DFT results

When V substituting for Au in A15 Ta3Au in Pm-3n (25% V) is calculated with TM, the electronic DOS in a window of about ±0.4 eV centered on the Fermi energy is 0.791 states/eV per atom.
We ran DFT (PBEsol) on a rhenium-for-manganese substitution in Heusler GaMnCo$_2$ (12.5% Re doping) and found that its electronic DOS in a window of about ±0.4 eV centered on the Fermi energy is 0.602 states/eV per atom, its spin polarization around the Fermi energy is 62.10 %, its net μ$_{spin}$ per cell is 32.25 μB and its maximum local spin moment is 2.757 μB.
We ran DFT (PBEsol) on Ti$_8$C$_3$P$_2$N$_3$ in P-3m1, no. 164 and found that its bulk modulus B$_0$ is 240 GPa.
We ran DFT (r2SCAN) on a neutral Al vacancy (next to 1 As and 3 P) in In4Al3P2As5 in Cm (56-atom cell) and found that its avg. 1NN radial relaxation around the defect (+ outward, − inward) is -0.554 Å and its largest atomic shift in the host crystal is 2.214 Å.
We ran DFT (PBEsol) on HgIn$_4$Se$_3$ in Pmn2$_1$, no. 31 (remark: without LO-TO splitting) and found that its highest phonon wavenumber at q = 0 (without LO–TO splitting) is 178 cm-1.
We ran DFT (PBEsol) on AuBa$_3$ in Cmcm, no. 63 and found that its formation energy from the elements is -0.37 eV atom⁻¹.
When a neutral C vacancy in Y4CNO2 in I4/mmm (32-atom cell) is calculated with DFT (r2SCAN), the electronic DOS in a window of about ±0.4 eV centered on the Fermi energy is 0.221 states/eV per atom.
We ran r2SCAN+rVV10 on a (100)-oriented surface of ordered Mg$_{0.5}$Zn$_{0.5}$Se in Pna2$_1$, no. 33 (film 10.6 angstroms in thickness) and found that its valence band maximum below the vacuum level is 6.20 eV.
When Al$_4$Ni$_2$PtIr in I4mm, no. 107 is calculated with DFT (LDA), the electronic DOS in a window of about ±0.2 eV centered on the Fermi energy is 0.445 states/eV per atom.
We ran DFT (PBEsol) on HoRbS$_2$ in R-3m, no. 166 (remark: not the ground state) and found that its unit-cell parameter a is 4.014 Å, its unit-cell edge length c is 22.58 Å, its D$_{calc}$ is 4.974 g/cm3, its ⟨d$_{NN}$⟩ is 2.867 Å and its shortest interatomic contact is 2.729 Å. When it is measured, a = 4.037, c = 22.844 Å.
We ran BEEF-vdW on a film with its surfaces parallel to the (010) planes of Ni$_2$ZrMg (approximately 10 Å thick, indexed in the unit cell of the ordered structure) and found that its calculated energy gap is 0.00 eV.
When a niobium-for-tungsten substitution (next to 8 W) in W$_5$Ta$_4$ in I4/mmm, no. 139 (1-in-15 replacement) is calculated with r2SCAN+SOC, the electronic DOS in a window of about ±0.4 eV centered on the Fermi energy is 0.724 states/eV per atom.